Computed values

- half-Heusler LiAlSn: PET-OMAD-S (machine-learned potential) V/N 21.6 Å^3/atom
- rock-salt ScSe (Fm-3m): MS1 V/N 20.6 Å^3/atom; vs observed: volume 20.09 Å³/atom (diffraction)
- CsIrS2 (cesium iridium sulfide) (P6_3/mmc): HSE06 V/N 22.1 Å^3/atom
- cubic double perovskite Sr2AlTaO6: vdW-DF2 V/N 12.6 Å^3/atom